* chalcopyrite GaAgSe2 [I-42d, No. 122]: MS-PBEl mean atomic volume 25.3 Å3/atom [experimental value: volume = 24.42 Å³/atom (diffraction)]